Computed values

| crystal | symmetry | system | method | remark | theoretical band-gap energy [eV] | measured |
|---|---|---|---|---|---|---|
| ScInN2 | R3m | - | HSE06+D3(BJ)-ATM | - | 2.29 | - |
| Al4AsSb3(11-20) surface | R3m | 10.7 Å thick layer | PBE+D3(BJ) | - | 0.61 | - |
| 3C-carborundum | F-43m | - | revPBE | - | 1.39 | band gap 2.3 eV (β (cubic, 3C)) |
| LaScY2O6 | R3 | - | DFT (LDA) | - | 4.09 | - |
| TiSiC2 | P3m1 | - | HSEsol | - | 1.70 | - |
| karrooite (magnesium dititanate) | - | - | DFT (PBEsol) | - | 2.83 | band gap 3.4 eV (pseudobrookite) |
| hcp Zn | P63/mmc | (10-10) surface, 11.5 Å film | DFT (PBE) | - | 0.00 | bulk Zn (P63/mmc): band gap 0 eV (a metal, no gap) |
| indium gallium aluminum nitride InGa3Al2N6 | Cm | - | HSEsol | - | 2.82 | - |
| CaHfPt2 intermetallic | Amm2 | (010) surface, 10.1 Å thick layer | DFT (PBEsol) | - | 0.00 | - |
| Janus SnSSe | P3m1 | sheet, 4 layers | HSE06@PBE | - | 1.07 | SnSSe (alloy, P-3m1): band gap 1.59 eV (nanostructure, diffuse reflectance) |
| diantimony trisulfide | R-3m | nanosheet, 1L | HSEsol | - | 1.16 | bulk Sb2S3 (Pnma): band gap 1.78 eV (direct) |
| monoclinic copper difluoride(001) surface | P2_1/c | 11.7 Å thick layer | DFT (r2SCAN) | - | 0.00 | - |
| Cd2ZnS2Se | I-4m2 | - | PBE0@PBE | - | 2.74 | - |
| LuYO3 | P3m1 | (11-20) surface, 7.2 Å film | HSE06@PBE | - | 4.34 | - |
| corundum-type gallium sesquioxide | - | - | rSCAN | - | 2.97 | band gap 5.1 eV (α, corundum) |
| TiCo2Mn intermetallic | Fm-3m | (110) surface, 8.0 Å thick layer | revPBE | doubtful | 0.00 | - |
| Al6SbP2As3 | P31m | - | LAK | - | 2.27 | - |
| gallium aluminum phosphide Ga4AlP5 | I-4 | (100) surface, 17.4 Å thick layer | HSE06@PBE | - | 1.86 | - |
| scandium aluminum nitride ScAl2N3 | P-3m1 | (0001) surface, 12.7 Å thick layer | DFT (PBEsol) | - | 2.70 | - |
| NaLi2Sc3N3Cl3(010) surface | Cm | 5.0 Å thick layer | DFT (r2SCAN) | - | 2.50 | - |
| TiGeSi(010) surface | Fdd2 | 10.8 Å thick layer | DFT (PBEsol) | - | 0.00 | - |
| cubic boron nitride(110) surface | - | 6.4 Å thick layer | PBE0@PBE | - | 4.43 | bulk BN (zincblende, F-43m): band gap 6.4 eV (300 K, indirect) |
| Bi2Sb2Se3S3 | Cm | - | PBE0@PBE | - | 0.64 | - |
| tetragonal strontium titanium trioxide | I4/mcm | - | DFT (r2SCAN) | - | 2.27 | band gap 3.26 eV (perovskite, single crystal, 3 K, optical absorption) |
| GeIn2Te4 | R-3m | - | rev-vdW-DF2 | - | 0.00 | - |
| BiSbSeTe2 | R3m | nanosheet, layer count 3 | HSE06@PBE | - | 0.49 | - |
| BiSbI6 | P312 | - | DFT (LDA) | - | 1.82 | - |
| NaCl-type caesium chloride(110) surface | - | 17.5 Å thick layer | HSE06+D3(BJ) | - | 5.32 | bulk CsCl (CsCl type, Pm-3m): band gap 8.3 eV (mostly low-temperature values) |
| yttrium gallium aluminum oxide YGaAl2O6 | R3 | - | DFT (r2SCAN) | - | 5.14 | - |
| rutile-type silicon(IV) oxide | - | - | HSE06@PBE | - | 7.52 | optical gap 8.75 eV (single crystal, 290 K, optical absorption threshold) |
| cubic perovskite strontium hafnium oxide | - | - | WC | - | 3.73 | band gap 6.1 eV (cubic perovskite) |
| MgAg2La intermetallic | - | (110) surface slab, ca. 10 Å thick, in the ordered crystal's own setting, outermost La sites occupied by Ca | DFT (PBEsol) | - | 0.00 | - |